Computed values

| Crystal | Space group | System | experimental value | Functional | Remark | Result |
|---|---|---|---|---|---|---|
| hexagonal ordered Ge₁.₅Si₁.₅N₄ | #174 | neutral Si vacancy defect, 28-atom cell | - | r2SCAN | - | total magnetization of the cell 4 μB |
| L10 CoPt | P4/mmm | (110) surface, 9.4 Å film | - | PET-OMat-S (machine-learned potential) | - | surface energy per unit area 2.18 J/m^2 |
| tetragonal Ba₄Zr₃SnO₁₂ | #123 | - | - | PBEsol | - | calculated widest band gap in the vicinity of the Fermi level 2.853 eV; calculated E_LUMO − E_HOMO 2.853 eV |
| hexagonal Cu₃Sn(0001) slab | #194 | 4.2 Å film | - | PBE | doubtful: it includes the strain energy of another functional's geometry | surface energy per unit area 0.77 J/m^2 |
| SrMg | Pm-3m | (110) surface, 8.9 Å film | - | PBE | - | average DOS within approximately ±0.2 eV of the Fermi level 1.187 states/eV per atom |
| chalcopyrite CdGeP2 | I-42d | - | volume 22.15 Å³/atom (diffraction) | PBEsol+D3 | - | volume per atom 22.0 A^3/atom |
| trigonal Ga₄PAsSb₂ | #156 | neutral Ga-on-P antisite defect, 32-atom cell, from the pure elements | - | PBEsol | - | energy of formation 1.39 eV |
| YSc2N3 | Immm | - | - | PBE | - | bulk modulus B 182 GPa |
| alpha-TiNBr | #59 | freestanding sheet, 1 layer | - | vdW-DF-C09 | - | cleavage energy 0.36 J/m^2 |
| cubic K₂WCl₆(111) slab | #225 | 5.8 Å film | - | PBE | - | ⟨dNN⟩ 2.584 Å; film thickness measured between the outermost atomic centers 2.757 Å; closest atom–atom distance 2.387 Å |
| monoclinic TaSe₂ | #12 | - | - | AM05 | - | average DOS within approximately ±0.2 eV of the Fermi level 0.417 states/eV per atom |
| BN | Fmm2 | sheet, 4 layers | - | rev-vdW-DF2 | - | cleavage energy 0.37 J/m^2 |